Mo1 Te2 (#11), freestanding sheet, 1L / PBE+D2 / vacuum work function 4.4 eV; vs observed: Mo1 Te2 (1T' (monoclinic), P21/m): work function 4.5 eV (film, UPS)
Sb2 Sn1 Zn1(110) surface (#122), 4.4-Å-thick slab / r2SCAN / avg. NN distance r_NN 2.667 Å / slab thickness between the outermost nuclei 2.976 Å / shortest interatomic distance 2.602 Å
As1 O10 P1 Sb2 (#5) / PBE / formation enthalpy -1.4 eV/atom
Ag3 Sn1 (#59) / PBEsol / N(E) within ~0.2 eV of E_F 0.260 states/eV per atom
Ge1 O8 Si3 (#5), Al incorporated on the Si sublattice (site 1 of 2), site fraction 1/6 / LAK / total spin moment per cell 1 μB / maximum site-projected spin moment 0.171 μB
K2NaAlAs2 (Ibam), (010) surface, 22.7 Å film / LDA / E_vac − E_VBM 2.2 eV
Al1 As1 Ga1 Sb1(11-20) surface (#160), 8.4-Å-thick slab / LDA / calculated energy band gap 0.8 eV
Ge3 Ti3 V2 (#193), Fe incorporated on the vanadium sublattice, site fraction 1/8 / PBE / substitution energy E_sub 0.7 eV
Ni1 Sn1(010) surface (#62), 9.5-Å-thick slab / PBEsol / N(E) within ~0.2 eV of E_F 0.526 states/eV per atom
In1 N3 Sc2(100) surface (#11), 16.6-Å-thick slab / LDA (remark: doubtful: it includes the strain energy of another functional's geometry) / surface energy γ 2.6 J m-2
O2 Si1 (#181) / PBEsol / average volume per atom 14 Å^3/atom; vs observed: volume 13.23 Å³/atom (diffraction)
Al2 As1 P1(11-20) surface (#160), 11.8-Å-thick slab / PBEsol / E_vac − E_VBM 5.5 eV